Simulation summary

formula  space group  case  theory  remark  result  measured
LuRhCu4  #216  -  DFT-r2SCAN  -  crystallographic density D_x 10.72 g/cc; decomposition energy (negative if stable) 47 meV per atom; cohesive energy E_c 4.52 eV/atom; total DOS at the Fermi energy 0.52 per eV per atom  -
Cd2(SO3)(SO4)  #6  -  DFT-r2SCAN  -  heat of formation -1.43 eV/atom  -
Si: silicon with 2 C, 1 N and 1 H added, and 1 Si removed, structure 3b1be9  -  -  Ours   (PBEsol)  -  ΔE vs. initial structure -0.49 eV  -
Nb6VS8  #10  -  DFT-r2SCAN  -  average volume per atom 16.4 Å3/atom  -
tetragonal BiOBr  #129  -  r2SCAN+D4  -  heat of formation -1.28 eV/atom  formation enthalpy -297 kJ/mol
Cs3TeI  #11  -  r2SCAN+rVV10  -  computed direct gap E_g^dir 2.45 eV  -
CaNi2  #194  -  DFT-r2SCAN  -  average volume per atom 15.2 Å3/atom  -
Eu2SF2  #164  -  r2SCAN, with faces that a learned potential relaxed and DFT didn't  -  nanoparticle formation energy ΔE_f at a size of 5 nm, using slab models relaxed only with a machine-learned interatomic potential -3.331 eV/atom  -
SrMgHfO4  Pmc21  -  DFT-r2SCAN  -  net spin moment 0.00 μB/atom  -
GaAs doped to 10^16.4 cm⁻³ with zinc, grown at 550 °C in 10^−3.5 bar of hydrogen with the anion chemical potential a fraction 0.8 of the way from the anion-poor to the anion-rich limit, and subsequently annealed at 350 °C  -  -  VASP (PBEsol with hybrid band edges)  -  log10 p (cm^-3) 16.39; log10 of the number of compensating elementary charges per cm³ 13.71; supersaturation expressed as a chemical potential difference -1.06 eV  -
Ti6Sn5  P63/mmc  (10-11) surface  RPBE  relaxed again to a volume 10% larger than its try's  energy of chlorine adsorption with the revised Perdew–Burke–Ernzerhof (RPBE) functional -2.29 eV; RPBE adsorption energy of OH -1.87 eV; energy of adsorption of Cl minus that of OH using the Hammer–Hansen–Nørskov revised PBE (RPBE) functional -0.41 eV  -
Sc2Ni2Pb  #65  (111) facet, NSP calculation  DFT-r2SCAN  -  workfunction 3.77 eV  -
magnesium-doped c-GaN with a doping level of 10^15.7 cm⁻³, grown in 10^0 bar of hydrogen at 800 °C (anion share 1) and post-annealed at 800 °C  -  -  HSE (33% exact exchange)  hydrogen from H2 or its compound with the anion, whichever gives it the lower chemical potential  acceptor ionization energy E_A 0.351 eV  -
LaIrAl  #62  -  DFT-PBE  -  crystallographic density D_x 9.35 g/cc; decomposition energy (negative if stable) -56 meV per atom; cohesive energy E_c 5.82 eV/atom; total DOS at the Fermi energy 0.66 per eV per atom  -
Cs2NaInF6 host containing Cr³⁺ dopant ions and held at 6 GPa  -  -  embedded-cluster CASCI(3,5) on r2SCAN orbitals  -  ²E_g energy level 1.954 eV; ⁴T_2 absorption band maximum 1.778 eV; Stokes shift of the ⁴T_2 band 0.349 eV; emission energy E_em 1.429 eV  -
beta-ZnB4O7  -  -  r2SCAN+rVV10  -  E_ST(h⁺) 0.42 eV; energy of the self-trapped hole level above the valence band maximum 1.62 eV  -
Ag2BeCl4  #227  -  PBE0  -  computed direct gap E_g^dir 4.60 eV; crystallographic density D_x 4.11 g/cc  -
LaNiIn  #189  compare: structure  RPBE against the same structure  -  E − E_ref (RPBE, ref: lower-energy structure in the trial report) 16 meV per atom  -
TiPdPt2  P4/nmm  -  DFT-r2SCAN  -  crystallographic density D_x 15.03 g/cc; cohesive energy E_c 5.83 eV/atom; total DOS at the Fermi energy 0.486 per eV per atom  -
HfO2: monoclinic HfO2 with 1 O and 1 H added, in charge state +1, structure 8036c6  -  -  Ours   (PBEsol)  -  ΔE vs. initial structure 0.24 eV  -
InGaTe5  #82  -  DFT-HSE06  -  computed band gap 1.54 eV  -
Ti3Mo2Cu2Cd  P4/mmm  -  a learned potential, on a structure that the potential relaxed and DFT didn't  -  MLIP-relaxed volume (no DFT relaxation) 15.47 Å3/atom; E_f (MLIP energy and geometry, not DFT-relaxed) -0.050 eV/atom; machine-learned force field energy above the hull of competing phases (MLFF-optimised geometry, not optimised by DFT) 70 meV per atom  -
anti-K2NiF4-type K4OBr2  -  -  DFT-r2SCAN  -  average volume per atom 31.2 Å3/atom  volume 31.25 Å³/atom (diffraction)
Os3Au/Ru(0001) (ε = −1%, T = 300 °C, p = 10000 Pa)  -  -  Ours   (PBE)  -  lowest ΔE for place exchange with the second layer -0.32 eV; ΔE‡(OH + H) 0.92 eV; base-10 logarithm of the cleaning time in seconds 1.45  -